DFT results

| compound | symmetry | case | functional | remark | result | experiment |
|---|---|---|---|---|---|---|
| BaSrHg2Sb2 | P-3m1, no. 164 | at 6 GPa | r2SCAN | - | density of states within about 0.2 eV of the Fermi energy 0.290 states/eV per atom | - |
| MgGa2SiAs4 | Aem2 | - | r2SCAN | - | formation energy from the elements -0.40 eV/atom | - |
| Fe6GaSi | P-6m2, no. 187 | - | PBEsol | - | magnetic moment 1.52 μB per atom | - |
| Ti2ZrSe4Te2 | P-3m1, no. 164 | - | r2SCAN | doubtful: it includes the strain energy of another functional's geometry | formation energy from the elements -1.23 eV/atom | - |
| C14H24Si2 | C2/m, no. 12 | at 1 GPa | HISS | - | calculated min. direct gap 6.040 eV; harmonic mean of the directional hole effective masses 2.484 m0 | - |
| SrGe2Br6 | C2/m, no. 12 | - | Hartree-Fock | - | strong-absorption onset (α = 10 μm⁻¹) 9.387 eV; reflectance R at λ = 589 nm 7.568 %; n at 589 nm 1.759; k at 589 nm 0.000; n at 193 nm 1.934; k at 193 nm 0.000 | - |
| Hf3Pd2In3 | P-62m, no. 189 | - | HSE06 | - | density of states within about 0.2 eV of the Fermi energy 0.414 states/eV per atom | - |
| V2MoGe2 | P4/mbm, no. 127 | (110) plane strained biaxially by +2% | HSEsol | - | calculated band gap E_g 0.00 eV | - |
| LaFCl2 | R3m, no. 160 | at 2 GPa | r²SCAN+D3(BJ) | - | average volume per atom 22.2 A^3/atom | - |
| ilmenite CdSnO3 | R-3, no. 148 | [1-100] axis strained uniaxially by +2.4% | M08-SO | - | calculated min. direct gap 5.568 eV | unstrained CdSnO3 (ilmenite, R-3): band gap = 3.07 eV |
| TiIrGa | P6_3/mmc, no. 194 | - | LDA | without LO-TO splitting | highest phonon wavenumber at q = 0 (without LO–TO splitting) 324 cm⁻¹ | - |
| UNi4Al | F-43m, no. 216 | - | PBEsol | - | average volume per atom 13.1 A^3/atom | - |
| Sc2NbSb | Ama2 | - | r2SCAN | - | calculated density 6.064 g/cm^3; average nearest-neighbor distance 2.804 Å; lattice constant a 5.530 Å; b 7.795 Å; lattice parameter c 7.740 Å; average Sc-site bond length (14 nearest neighbors) 3.208 Å | - |
| W3MoCu2Ru10 | P4/mmm | - | PET-OMat-S (machine-learned potential) | - | formation energy from the elements 0.10 eV/atom | - |
| Ti6In6P2N | C2/m, no. 12 | - | PBEsol | - | average volume per atom 18.5 A^3/atom | - |
| Mn2FeCoNi2 | P3m1, no. 156 | +3% shear deformation between [11-20] and [1-100] | PBEsol | - | magnetic moment 1.93 μB per atom | - |
| MnRuPt2Ni2 | P2/m, no. 10 | - | PBEsol | - | density of states within about 0.4 eV of the Fermi energy 1.320 states/eV per atom; highest spin magnetic moment among all atomic sites 2.861 μ_B | - |
| LaIr2Zn2 | I4/mmm, no. 139 | - | HSE06 | - | average volume per atom 19.1 A^3/atom | - |
| CsYbS2 | P63/mmc | - | MACE-MPA-0 (machine-learned potential) | - | bulk elastic modulus 25 GPa | - |
| Ta3VIr2 | Fmm2 | - | PET-OMat-S (machine-learned potential) | - | bulk elastic modulus 224 GPa | - |
| ordered Sn0.2Ge0.8Se | C2/m, no. 12 | - | PBEsol | - | formation energy from the elements -0.28 eV/atom | - |
| Ti2RuCoSb2 | R3m, no. 160 | - | r2SCAN | - | calculated density 7.688 g/cm^3; average nearest-neighbor distance 2.554 Å; lattice constant a 4.206 Å; lattice parameter c 21.11 Å; average Ru-site bond length (8 nearest neighbors) 2.638 Å | - |
| Co2NiAl2 | R3m, no. 160 | - | EAM (force field) | - | lowest zone-center optical phonon frequency (negative if imaginary) 149.1 cm⁻¹ | - |
| NS2 | P4_2nm, no. 102 | at 8 GPa | r²SCANh | - | calculated min. direct gap 1.792 eV | - |
| Mg3BN3 | P4/mmm, no. 123 | (001) plane strained biaxially by +2% | TASK | - | 50th-percentile optical transition energy 9.127 eV | - |
| Sr2CoGe | R3m, no. 160 | [0001] axis strained uniaxially by +2% | r2SCAN | - | average volume per atom 31.4 A^3/atom | - |
| Ru4GaGe3 | R3, no. 146 | - | SevenNet-l3i5 (machine-learned potential) | - | second-order elastic constant C44 43.95 GPa; ν_VRH 0.353; speed of sound (longitudinal, polycrystalline) 4.707 km s⁻¹; speed of sound (shear waves, polycrystal) 2.241 km s⁻¹; Debye temperature Θ_D from the average sound velocity 306.2 K | - |
| BaVO3 | Cmmm, no. 65 | - | PBEsol | - | formation energy from the elements -2.81 eV/atom | - |
| LaCuOS | P4/nmm, no. 129 | cell parameters taken from LaCuOSe | DD-r²SCANH | - | calculated min. direct gap 3.053 eV | unstrained LaCuOS (P4/nmm): band gap = 3.1 eV |
| In2H2FBr3 | P3m1, no. 156 | - | rev-vdW-DF2 | - | average volume per atom 18.7 A^3/atom | - |
| SrVF6 | R-3m | on the lattice of BaVF6 | PBEsol | - | magnetic moment 0.12 μB per atom | - |
| Gd3Si2P4 | C2/c | - | PBE+U | - | formation energy from the elements -0.74 eV/atom | - |